crystal	symmetry	case	lab value	functional	remark	result
Hf2TaS5Te	P3m1, No. 156	(0001)-plane biaxial strain: +1.6%, cell clamped out of plane	-	r²SCAN+D3(BJ)	-	mean density of states in a window of roughly ±0.2 eV centred on EF 0.363 states/eV per atom; mean biaxial stress (tension positive) 2.280 GPa
TiRh6Al5	Cmmm	-	-	PET-OMat-S (machine-learned potential)	-	K0 188 GPa
Sn	P43212	-	Sn (I41/amd): Poisson's ratio 0.34 (polycrystal, rolled), Vickers hardness 0.049 GPa (typical value), longitudinal speed of sound 3380 m/s (293 K), transverse speed of sound 1670 m/s (298 K, rolled); Sn (white, I41/amd): Debye temperature 199 K (calorimetric)	PBEsol	-	elastic stiffness c44 25.34 GPa; Poisson's ratio from the Hill-averaged bulk and shear moduli 0.244; HV (empirical estimate) 3.575 GPa; polycrystalline longitudinal sound velocity 3.238 km s⁻¹; transverse acoustic velocity vT in polycrystalline form 1.884 km s⁻¹; Debye temperature from elastic wave velocities 201.3 K
Li5BiO5	C2/m	-	-	LDA	-	hole effective mass mh* harmonically averaged over directions 1.217 m₀
MgLa2FeO6 (magnesium lanthanum iron oxide)	C2/m, No. 12	-	-	HSE06	-	net magnetic moment μ 0.20 μ_B/atom
MgNiC2O6	R-3, No. 148	-	-	HSE06	-	calculated bandgap 5.35 eV
Ti4PbSb	P-6m2	-	-	mBEEF	-	E_form -0.30 eV per atom
rock salt indium phosphide	-	biaxial ε∥ = -1.5%, (001) plane	-	PET-MAD-S 1.6 (machine-learned potential)	-	energy relative to the unstrained structure 5.488 meV atom⁻¹; mean biaxial stress (tension positive) -2.925 GPa
InGa2BSb4	R3m, No. 160	under 4 GPa	-	HSE06	-	volume 25.9 Å^3/atom
MgLi2SiS4	I-42m, No. 121	-	-	PBEsol	-	volume 19.7 Å^3/atom
Ba2CoCuN (barium cobalt copper nitride)	P4/mmm, No. 123	-	-	HSE06	-	K0 60 GPa
Ga6AsSb5	C222, No. 21	-	-	PET-MAD-S 1.6 (machine-learned potential)	without LO-TO splitting	top zone-centre optical mode 236 cm-1
Ti2Nb2IrCu	P4/mmm	on the lattice of Zr2Ti2IrCu	-	r2SCAN	-	mean nearest-neighbour (NN) spacing 2.779 angstrom; mean distance between the niobium site and the 12 closest atoms 2.959 angstrom
Ti2TaAl3 intermetallic	Cmmm, No. 65	uniaxial strain ε = -2.4% along [100]	-	r2SCAN	-	volume 16.1 Å^3/atom
chromium(III) telluride	R-3, No. 148	-	Cr2Te3 (P-31c): ordered moment 2.1 μB (for Cr, neutron diffraction)	HSE06	-	mean density of states in a window of roughly ±0.2 eV centred on EF 0.163 states/eV per atom; spin polarization near EF 76.33 %; maximum local spin moment 3.449 μ_B
La4IrO7	C2/m	-1.5% uniaxial strain along [010]	-	r2SCAN	-	longest O–neighbour distance in the first coordination sphere 2.538 angstrom; ⟨ε⊥⟩ 0.503 %
Rh3Ni intermetallic	R-3m, No. 166	in the unit cell of Co3Ni	-	PBEsol	-	mean nearest-neighbour (NN) spacing 2.397 angstrom; mean distance between the rhodium site and the 12 closest atoms 2.460 angstrom
YFeIn5 intermetallic	P4/mmm, No. 123	-	-	rSCAN	not the ground state	mean density of states in a window of roughly ±0.2 eV centred on EF 0.528 states/eV per atom; spin polarization near EF -19.86 %; maximum local spin moment 2.356 μ_B
copper molybdate	P4/nbm, No. 125	-	-	PBEsol	doubtful: two programs disagree under PBEsol	imaginary part of the refractive index at 193 nm 1.481
BaCa3Mg4P4H4	I4mm, No. 107	-	-	r²SCAN50	-	calculated bandgap 3.92 eV
Ta4WMo3 intermetallic	C2/m, No. 12	-	-	EAM (force field)	-	transverse acoustic velocity vT in polycrystalline form 2.478 km s⁻¹; Debye temperature from elastic wave velocities 323.0 K
C4H6I2N2Zn	Cmcm	at 1 GPa	C4H6I2N2Zn (Cmcm) at ambient pressure: volume 17.37 Å³/atom (220 K, diffraction)	SevenNet-0+D3(BJ) (machine-learned potential)	-	volume 14.5 Å^3/atom
Na2TaNbO6 (sodium tantalum niobium oxide)	Imm2, No. 44	-	-	DD-r²SCANH	-	calculated bandgap 4.20 eV
T′-phase lanthanum cuprate	-	sheared by +2.4% between the [100] and [001] axes	-	LDA	-	mean density of states in a window of roughly ±0.2 eV centred on EF 0.170 states/eV per atom; energy relative to the unstrained structure 1.305 meV atom⁻¹; shear stress component 1.258 GPa